formula, space group, case, functional, remark, volume [Å3/atom], observed
RhBa3C3N3, No. 176, [11-20] axis strained uniaxially by -1.6%, PET-OMat-S (machine-learned potential), -, 22.2, -
MoCdF6, No. 148, +0.8% equibiaxial strain in (0001), r2SCAN+rVV10, -, 14.1, -
CdI2-type SiS2, No. 164, -, r2SCAN+D3(BJ), -, 18.0, SiS2 (I-42d): volume 21.34 Å³/atom (diffraction)
MgPd3Cu2, P-3m1, +3% biaxial strain in the (10-10) plane, LDA, -, 13.6, -
RuV10, No. 12, +1% equibiaxial strain in (001), HSE, -, 13.1, -
L12 Pt3Zr, No. 221, -, PET-OMAD-S (machine-learned potential), -, 15.9, volume 15.88 Å³/atom (diffraction)
Co4Ga3Sn, P4/mmm, -1.5% uniaxial strain along [100], GGA-PBEsol, -, 12.2, -
SnSeO, No. 144, -, r²SCAN, -, 25.3, -
SnGaIrCa, No. 36, under 2 GPa pressure, SevenNet-0 (machine-learned potential), -, 20.4, -
Mg2CdZnS4, Cm, R3m order, HSE, -, 22.6, -
ordered Mg0.5Zn0.5Se, No. 39, -, GGA-PBEsol, doubtful: it relaxed to a cell whose proportions differ from the given one's by over 8%, 24.2, -
Ga2Au2C3, No. 160, -, PET-MAD-S 1.6 (machine-learned potential), -, 14.2, -
CoCr8, No. 139, -, GGA-PBEsol, -, 11.1, -
SnAlCuSe4, No. 74, -, GGA-PBEsol, -, 22.0, -
Fe2PdAl2B2, Cmmm, -0.8% biaxial strain in the (001) plane, PET-OMat-S (machine-learned potential), -, 10.5, -
GaPd, No. 62, -, GGA-PBEsol, -, 14.9, "GaPd (P213): volume 14.68 Å³/atom (295 K, diffraction)"